[revM06] In5AlPSb5 (P1), neutral Al-on-In antisite (site 1 of 5), 36-atom cell: calculated widest DOS gap near the Fermi level E_F = 1.834 eV, calculated E_gap (HOMO-LUMO) = 1.834 eV
[DFT-HSE06] In2AlAsSb2 (I-4m2), neutral In interstitial, 30-atom cell: calculated widest DOS gap near the Fermi level E_F = 0.518 eV, calculated E_gap (HOMO-LUMO) = 0.000 eV
[DFT-HSE06] Mo3S2SeTe3 (Cm), Fe substituting for Mo (next to 1 S, 2 Se and 3 Te), 1 in 15: calculated widest DOS gap near the Fermi level E_F = 0.531 eV, calculated E_gap (HOMO-LUMO) = 0.531 eV, net μ_spin per cell = 2 Bohr magnetons, maximum local spin moment = 3.172 Bohr magnetons
[DFT-r2SCAN] BaMgB2O5 (C2), lanthanum incorporated on the barium sublattice (La_Ba), 1 out of 6: calculated widest DOS gap near the Fermi level E_F = 4.908 eV, calculated E_gap (HOMO-LUMO) = 0.000 eV
[DFT-HSE06] CdAs2 (I4_122): calculated widest DOS gap near the Fermi level E_F = 0.945 eV, calculated E_gap (HOMO-LUMO) = 0.945 eV [measured: band gap = 1.0 eV (tetragonal)]
[DFT-HSE06] RuAl2 (Fddd): calculated widest DOS gap near the Fermi level E_F = 0.600 eV, calculated E_gap (HOMO-LUMO) = 0.600 eV [measured: band gap = 0.3 eV (polycrystal, 95% dense, Arrhenius fit of resistivity above 500 K)]
[DFT-HSE06] PtSi3As2 (P1), gold incorporated on the platinum sublattice (Au_Pt) (site 2 of 2), 1 out of 6: calculated widest DOS gap near the Fermi level E_F = 0.503 eV, calculated E_gap (HOMO-LUMO) = 0.000 eV
[TASK] In5Ga3P3As5 (Pmm2): calculated widest DOS gap near the Fermi level E_F = 1.070 eV, calculated E_gap (HOMO-LUMO) = 1.070 eV
[DFT-r2SCAN] ScAgV2O7 (C2): calculated widest DOS gap near the Fermi level E_F = 2.110 eV, calculated E_gap (HOMO-LUMO) = 2.110 eV
[RS-DDH] Ag2CdSiSSe3 (Cm), copper incorporated on the cadmium sublattice (Cu_Cd), 1 out of 4 (remark: doubtful: the moment doesn't fit the electron count, so bands are partly filled on this k-mesh): calculated widest DOS gap near the Fermi level E_F = 1.088 eV, calculated E_gap (HOMO-LUMO) = 0.000 eV, net μ_spin per cell = 0.750 Bohr magnetons, maximum local spin moment = 0.173 Bohr magnetons
[r2SCANh] SrSn2Se3 (P-3m1), neutral selenium-site vacancy (V_Se) (next to 6 Sn), 24 atoms per supercell: calculated widest DOS gap near the Fermi level E_F = 1.213 eV, calculated E_gap (HOMO-LUMO) = 1.213 eV
[DFT-PBEsol] CaGe2O5 (Pbam), Cr substituting for Ge (6-fold site), 1 in 8 (remark: doubtful): calculated widest DOS gap near the Fermi level E_F = 1.078 eV
[DFT (LDA)] GeSiO4 (P-42_1m), neutral silicon-site vacancy (V_Si), 24 atoms per supercell (remark: doubtful: the moment doesn't fit the electron count, so bands are partly filled on this k-mesh): calculated widest DOS gap near the Fermi level E_F = 3.165 eV, calculated E_gap (HOMO-LUMO) = 0.000 eV
[DFT-HSE06] Cd2Sn2PAs3 (C2): calculated widest DOS gap near the Fermi level E_F = 0.474 eV, calculated E_gap (HOMO-LUMO) = 0.474 eV
[DD-RSH-CAM] LiAgGa2S4 (I-4), gold incorporated on the silver sublattice (Au_Ag), 1 out of 4: calculated widest DOS gap near the Fermi level E_F = 3.399 eV, calculated E_gap (HOMO-LUMO) = 3.399 eV
[HSE12s] SnPt2Se6, free-standing 2D crystal: calculated widest DOS gap near the Fermi level E_F = 2.183 eV, calculated E_gap (HOMO-LUMO) = 2.183 eV
[DFT-r2SCAN] Ge2Si (I4_1/amd), neutral silicon-site vacancy (V_Si), 30 atoms per supercell: calculated widest DOS gap near the Fermi level E_F = 0.339 eV, calculated E_gap (HOMO-LUMO) = 0.000 eV
[DFT-HSE06] KTlTeSe4 (Cm), neutral tellurium-site vacancy (V_Te), 28 atoms per supercell: calculated widest DOS gap near the Fermi level E_F = 1.186 eV, calculated E_gap (HOMO-LUMO) = 0.000 eV
[DD-PBE0] InAl3P3As (R3m): calculated widest DOS gap near the Fermi level E_F = 1.903 eV, calculated E_gap (HOMO-LUMO) = 1.903 eV
[CAM-B3LYP] La3AgSiSe7 (P6_3), antimony incorporated on the selenium sublattice (Sb_Se) (site 1 of 3), 1 out of 28 (remark: doubtful): calculated widest DOS gap near the Fermi level E_F = 3.455 eV
[DD-PBE0] Cd2Zn4S3Se3 (P3m1): calculated widest DOS gap near the Fermi level E_F = 1.808 eV, calculated E_gap (HOMO-LUMO) = 1.808 eV
[DFT-HSE06] Mg2Cd3S3Se2 (Imm2): calculated widest DOS gap near the Fermi level E_F = 2.337 eV, calculated E_gap (HOMO-LUMO) = 2.337 eV
[DFT-HSE06] InGa4Al3P8 (P-42m), Ge substituting for P (next to 1 Al, 2 Ga and 1 In), 1 in 16: calculated widest DOS gap near the Fermi level E_F = 1.452 eV, calculated E_gap (HOMO-LUMO) = 0.000 eV
[LDA (VWN)] Ag2TeI4 (I4/m): calculated widest DOS gap near the Fermi level E_F = 1.458 eV, calculated E_gap (HOMO-LUMO) = 1.458 eV
[HISS] Sr2CoTeO6 (P2_1/c): calculated widest DOS gap near the Fermi level E_F = 4.236 eV, calculated E_gap (HOMO-LUMO) = 4.236 eV, maximum local spin moment = 2.720 Bohr magnetons [measured: ordered moment = 2.25 μB (for Co, 4 K, neutron powder diffraction)]
[DFT-r2SCAN] Lu2O2Se (P6_3/mmc), neutral interstitial copper atom (Cu_i), 30 atoms per supercell: calculated widest DOS gap near the Fermi level E_F = 1.915 eV, calculated E_gap (HOMO-LUMO) = 0.000 eV
[DD-r2SCANH] 2H-ZnSe, germanium incorporated on the selenium sublattice (Ge_Se), 1 out of 18: calculated widest DOS gap near the Fermi level E_F = 1.245 eV, calculated E_gap (HOMO-LUMO) = 1.245 eV, net μ_spin per cell = 2 Bohr magnetons, maximum local spin moment = 0.538 Bohr magnetons [measured: undoped ZnSe (wurtzite, P63mc): band gap = 2.8 eV (0 K, direct)]
[DFT-HSE06] Zn5SSe2Te2 (Cm), neutral Zn vacancy (next to 1 Se and 3 Te), 30-atom cell: calculated widest DOS gap near the Fermi level E_F = 1.766 eV, calculated E_gap (HOMO-LUMO) = 0.000 eV
[PBE0] CdZn5Se6 (C222), iron incorporated on the zinc sublattice (Fe_Zn) (site 1 of 3), 1 out of 10: calculated widest DOS gap near the Fermi level E_F = 2.727 eV, calculated E_gap (HOMO-LUMO) = 2.727 eV, net μ_spin per cell = 4 Bohr magnetons, maximum local spin moment = 3.548 Bohr magnetons [measured: undoped CdZn5Se6 (alloy, F-43m): band gap = 2.43 eV (295 K, free-exciton photoluminescence)]
[HISS] hexagonal BaTiO3 (P6_3/mmc): calculated widest DOS gap near the Fermi level E_F = 4.119 eV, calculated E_gap (HOMO-LUMO) = 4.119 eV [measured: BaTiO3 (tetragonal perovskite): band gap = 3.2 eV (approximate value)]
[r2SCAN+rVV10] MgAl2O4 (Cmcm), cadmium incorporated on the magnesium sublattice (Cd_Mg), 1 out of 6: calculated widest DOS gap near the Fermi level E_F = 5.255 eV, calculated E_gap (HOMO-LUMO) = 5.255 eV
[DFT-r2SCAN] CsCuZnSe2 (Cmme), S substituting for Se, 25% S: calculated widest DOS gap near the Fermi level E_F = 2.363 eV, calculated E_gap (HOMO-LUMO) = 2.363 eV